- brucite MgH2O2 (P-3m1), +3% biaxial strain in the (0001) plane: DFT-LDA volume 7.7 A^3/atom [experimental value: unstrained MgH2O2 (P-3m1): volume = 8.20 Å³/atom (diffraction)]
- NbV (Pm-3m): PET-OMAD-S (machine-learned potential) volume 15.3 A^3/atom
- body-centered cubic vanadium, (001) biaxial strain, ε = -0.5%: DFT (PBEsol) volume 12.9 A^3/atom [experimental value: unstrained V (Im-3m): volume = 13.82 Å³/atom (diffraction)]
- wurtzite boron phosphide, at 3 GPa: r2SCAN+rVV10 volume 11.4 A^3/atom [experimental value: BP (F-43m) at ambient pressure: volume = 11.77 Å³/atom (diffraction)]
- CdZn2SeTe2 (I-4m2): DFT (PBEsol) volume 27.9 A^3/atom
- LiGaGe (P6₃mc): MACE-MPA-0 (machine-learned potential) volume 17.6 A^3/atom [experimental value: volume = 17.07 Å³/atom (diffraction)]
- copper (Cu) (Fm3̄m), (001) biaxial strain, ε = -1.6%: rVV10 volume 12.1 A^3/atom [experimental value: unstrained Cu (Fm-3m): volume = 11.58 Å³/atom (diffraction)]
- zinc blende ZnS, (001) biaxial strain, ε = +1.2%: DFT-LDA volume 18.9 A^3/atom [experimental value: unstrained ZnS (F-43m): volume = 20.51 Å³/atom (diffraction)]